First-principles data

monoclinic NbTi<sub>2</sub>Si<sub>2</sub>Ge (P2/m, no. 10), +3% (001) biaxial strain / r²SCAN / lattice constant a 3.039 Å / lattice constant b 3.823 Å / lattice constant c 8.338 Å / density 5.467 g/cm³ / mean distance to the nearest neighbour 2.605 Å / shortest distance from Si to its first shell of neighbours 2.583 Å
orthorhombic ordered MnS<sub>0.5</sub>Se<sub>0.5</sub> (C222, no. 21), [001], [100] shear strain component = +3.38% / PBE / net magnetic moment 0.00 μB/atom
orthorhombic ordered Hf<sub>0.5</sub>Ti<sub>0.5</sub>C (Pmmn, no. 59) / PBEsol / formation energy -0.93 eV/atom
ferroelectric LiNbO<sub>3</sub> (R3c, no. 161), -1.6% axial strain in the [0001] direction / PBEsol / lattice constant a 5.156 Å / lattice constant c 13.59 Å / density 4.708 g/cm³ / mean distance to the nearest neighbour 1.918 Å / shortest distance from Nb to its first shell of neighbours 1.885 Å / longest distance from Nb to its first shell of neighbours 2.099 Å; vs experiment: unstrained LiNbO3 (R3c): a = 5.148, c = 13.863 Å (297 K); unstrained LiNbO3 (ilmenite, R3c): density 4.628 g/cm³ (single crystal)
trigonal ZrWC (P3m1, no. 156) / PBEsol / density of states within about 0.2 eV of the Fermi level 0.576 states/eV per atom / mean Fermi velocity 2.129 10⁵ m/s / shear modulus (Hill average) 67.83 GPa / Young's modulus (Hill average) 185.3 GPa / elastic constant C11 397.2 GPa / elastic constant C12 157.3 GPa
Fe2Co3Pt (Cmmm), -1% biaxial strain in the (001) plane / EAM (force field) / volume 11.4 Å³/atom
A15 Nb<sub>3</sub>Si, using the Nb<sub>3</sub>Ge cell parameters / r²SCAN+rVV10 / calculated band gap 0.00 eV; vs experiment: unstrained Nb3Si (Pm-3n): band gap 0 eV (a metal, no gap)
rhombohedral CuFeC<sub>2</sub>O<sub>6</sub> (R-3, no. 148), -1.5% (0001) biaxial strain / B3LYP / net magnetic moment 0.50 μB/atom
monoclinic MgZn<sub>5</sub>O<sub>6</sub> (Cm, no. 8), -2.25% (001) biaxial strain / rigid-ion Morse (force field) / energy relative to the unstrained cell 6.425 meV/atom / mean in-plane stress, positive in tension -3.974 GPa
monoclinic SnC<sub>2</sub>O<sub>6</sub> (C2, no. 5) / SevenNet-0 (machine-learned potential) / bulk modulus 82 GPa
Hf4C3N (R-3m) / WC (remark: doubtful: it includes the strain energy of another functional's geometry) / formation energy -1.39 eV/atom
orthorhombic Ga<sub>2</sub>B<sub>2</sub>N<sub>3</sub>As (Pmm2, no. 25) / rVV10 / longest distance from B to its first shell of neighbours 1.699 Å
Nb2CN (P4/nmm), +4.5% uniaxial strain along [001] / PET-MAD-S 1.6 (machine-learned potential) / energy relative to the unstrained cell 27.14 meV/atom / uniaxial stress, positive in tension 15.46 GPa
PdCoO<sub>2</sub> delafossite, +2% (0001) biaxial strain / PBEsol (remark: doubtful) / density of states within about 0.2 eV of the Fermi level 0.157 states/eV per atom
trigonal Pt<sub>2</sub>In<sub>3</sub> (P-3m1, no. 164) / PBE / lowest optical phonon at the zone centre (negative if imaginary) 62.26 cm⁻¹
W4S5Se3 (Pm) / r²SCAN / hole mass (harmonic mean over directions) 0.669 m_e
monoclinic CdZnSeTe (Pm, no. 6), (001)-plane biaxial strain: +2%, cell clamped out of plane / PBEsol+D3 / hole mass (harmonic mean over directions) 0.162 m_e
monoclinic HfGe<sub>2</sub>SiO<sub>8</sub> (Pm, no. 6), (001)-plane biaxial strain: +1.6%, cell clamped out of plane / SevenNet-0 (machine-learned potential) / energy relative to the unstrained cell 8.170 meV/atom / mean in-plane stress, positive in tension 7.929 GPa
InN (F-43m) / PET-MAD-S 1.6 (machine-learned potential) / formation energy -0.11 eV/atom; vs experiment: InN (P63mc): formation enthalpy -4.8 kcal/mol (298 K)
trigonal ordered InP<sub>0.5</sub>As<sub>0.5</sub> (P3m1, no. 156) / r²SCAN / hole mass (harmonic mean over directions) 0.080 m_e
LiSi (Fd-3m) / r²SCAN / volume 15.1 Å³/atom; vs experiment: LiSi (I41/a): volume 15.70 Å³/atom (293 K, diffraction)
cubic perovskite BiAlO3 (Pm-3m) / LDA / formation energy -2.50 eV/atom
WVO4 (Cmmm) / r²SCAN (remark: doubtful: it includes the strain energy of another functional's geometry) / formation energy -2.40 eV/atom
monoclinic HfZr<sub>3</sub>TiN<sub>5</sub> (Cm, no. 8) / PBE (remark: doubtful: it includes the strain energy of another functional's geometry) / formation energy -1.75 eV/atom